{"formula": "tetragonal MoGeSi", "sg": "No. 107", "case": "(1 1 0) facet, d_slab = 9.3 Å", "xc": "DFT-PBE", "mean distance to the nearest neighbour [Å]": 2.571, "distance between the film's outermost nuclei [Å]": 7.189, "shortest distance between two atoms [Å]": 2.519}
{"formula": "B1 scandium monoselenide", "xc": "DFT-PBEsol", "volume [Å³/atom]": 20, "experiment": "volume 20.09 Å³/atom (diffraction)"}
{"formula": "chalcopyrite-type ZGP", "xc": "DFT-PBEsol", "remark": "doubtful: it includes the strain energy of another functional's geometry", "energy of formation [eV/atom]": -0.2, "experiment": "formation enthalpy -96.7 kJ/mol, or -0.251 eV/atom"}
{"formula": "α-quartz GeO2", "sg": "P3221", "case": "(10-11) surface, 10.5 Å film", "xc": "HSE06@PBE", "calculated band gap [eV]": 2.6, "experiment": "bulk GeO2 (hexagonal, quartz type, P3121): band gap 6.6 eV"}
{"formula": "monoclinic Ga4InP5", "sg": "No. 8", "xc": "DFT-PBEsol", "energy of formation [eV/atom]": -0.4}
{"formula": "monoclinic Al5Ga3As8", "sg": "No. 8", "xc": "PET-OMat-S+D3(BJ) (machine-learned potential)", "energy of formation [eV/atom]": -0.4}
{"formula": "FeSi-type ruthenium monosilicide", "sg": "No. 198", "case": "(0 0 1) facet, d_slab = 7.0 Å", "xc": "PBE+D2", "remark": "doubtful: it includes the strain energy of another functional's geometry", "surface energy [J/m2]": 2.8}
{"formula": "orthorhombic lithium manganese orthosilicate", "sg": "No. 42", "case": "neutral vacancy on the O sublattice (VO) (site 2 of 2), simulation box of 32 atoms", "xc": "rSCAN", "net spin moment of the cell [μB]": 0.000, "largest spin moment on one atom [μB]": 4.453}
{"formula": "ZrSi2N4", "sg": "P21/m", "xc": "rev-vdW-DF2", "remark": "doubtful: it includes the strain energy of another functional's geometry", "energy of formation [eV/atom]": -1.2}
{"formula": "monoclinic GeSiCSn", "sg": "No. 6", "case": "B-on-C substitution (BC) (next to 3 Si and 1 Sn), dopant: B, 8.33%", "xc": "DFT (r2SCAN)", "density of states within about 0.4 eV of the Fermi level [states/eV per atom]": 0.059}
{"formula": "rock-salt zirconium mononitride", "case": "(0 0 1) facet, d_slab = 4.6 Å", "xc": "DFT (r2SCAN)", "density of states within about 0.2 eV of the Fermi level [states/eV per atom]": 0.486}
{"formula": "orthorhombic NiPd2Co", "sg": "No. 25", "case": "(1 1 0) facet, d_slab = 4.3 Å", "xc": "RPBE", "remark": "doubtful: it includes the strain energy of another functional's geometry", "surface energy [J/m2]": 1.2}
{"formula": "orthorhombic BaK2Si4", "sg": "No. 46", "case": "neutral vacancy on the Ba sublattice (VBa) (16-fold site), 28-atom supercell, elemental reference states", "xc": "PBE+D3", "remark": "doubtful: it includes the strain energy of another functional's geometry", "defect formation energy [eV]": 2.9}
{"formula": "monoclinic hafnium titanate", "sg": "No. 4", "case": "(0 0 1) facet, d_slab = 5.1 Å", "xc": "LDA+U", "electron affinity [eV]": 1.8}
{"formula": "monoclinic InSc5N6", "sg": "No. 12", "xc": "PET-OMAD-S+D3(BJ) (machine-learned potential)", "energy of formation [eV/atom]": -1.8}
{"formula": "monoclinic W4Se7Te", "sg": "No. 6", "case": "Bi-on-W substitution (BiW) (site 3 of 4), dopant: Bi, 25%", "xc": "r²SCAN+D3(BJ)", "calculated gap between filled and empty levels [eV]": 0.000}
{"formula": "TaNbC2", "sg": "P-6m2", "case": "(11-20) surface, 9.1 Å film", "xc": "DFT-PBEsol", "work function [eV]": 4.0}
{"formula": "Ga3As2Sb", "sg": "Cc", "case": "(010) surface, 7.1 Å film", "xc": "MACE-MPA-0+D3(BJ) (machine-learned potential)", "surface energy [J/m2]": 0.7}
{"formula": "monoclinic GaInAlTe2S2", "sg": "No. 6", "xc": "DFT-PBE", "calculated band gap [eV]": 0.0}
{"formula": "chalcopyrite magnesium silicon phosphide", "case": "(1 1 0) facet, d_slab = 12.2 Å", "xc": "DFT (LDA)", "ionization energy [eV]": 5.7}
{"formula": "rhombohedral Al2Ga2Sc3LuO12", "sg": "No. 146", "xc": "DFT-PBE", "bulk modulus [GPa]": 165}
{"formula": "Pb2SSe", "sg": "R-3m", "case": "(11-20) surface, 4.2 Å film", "xc": "DFT-PBE", "calculated smallest direct gap [eV]": 1.851, "experiment": "bulk PbS0.5Se0.5 (alloy, Fm-3m): band gap 0.33 eV (300 K)"}
{"formula": "trigonal ZnCu5", "sg": "No. 164", "case": "(10-10) facet, d_slab = 6.6 Å", "xc": "DFT-PBEsol", "remark": "doubtful", "density of states within about 0.2 eV of the Fermi level [states/eV per atom]": 0.348}
{"formula": "orthorhombic MoW3Si8", "sg": "No. 65", "xc": "PW91", "density of states within about 0.4 eV of the Fermi level [states/eV per atom]": 0.132}
{"formula": "monoclinic Ag3KSe2", "sg": "No. 12", "xc": "DFT-PBEsol", "remark": "doubtful", "density of states within about 0.4 eV of the Fermi level [states/eV per atom]": 0.057}
{"formula": "trigonal Al2NP", "sg": "No. 156", "case": "(11-20) facet, d_slab = 3.4 Å", "xc": "MACE-MPA-0 (machine-learned potential)", "surface energy [J/m2]": 0.6}
{"formula": "ThCr2Si2-type Rh2BaAs2", "sg": "No. 139", "case": "P-on-As substitution (PAs), 1 of 10 replaced", "xc": "PET-OMat-S (machine-learned potential)", "substitution energy [eV]": -0.4}
{"formula": "Sc2Pt3Si2", "case": "(010) film, about 9 Å thick, with Hf for the outermost Sc", "xc": "DFT-PBE", "density of states within about 0.2 eV of the Fermi level [states/eV per atom]": 0.390}
{"formula": "monoclinic Cd2P3Cl", "sg": "No. 15", "xc": "PET-OMat-S (machine-learned potential)", "volume [Å³/atom]": 23, "experiment": "Cd2P3Cl (Cc): volume 22.13 Å³/atom (diffraction)"}
{"formula": "trigonal AlScN2", "sg": "No. 156", "case": "(11-20) facet, d_slab = 6.7 Å", "xc": "vdW-DF-C09", "electron affinity [eV]": 2.0}
{"formula": "trigonal PtSeTe", "sg": "No. 156", "case": "neutral Se-on-Te antisite (SeTe), simulation box of 27 atoms", "xc": "DFT (LDA)", "density of states within about 0.4 eV of the Fermi level [states/eV per atom]": 0.334}
{"formula": "vacancy-ordered double perovskite rubidium hexabromotellurate", "xc": "PET-OMAD-S (machine-learned potential)", "volume [Å³/atom]": 34}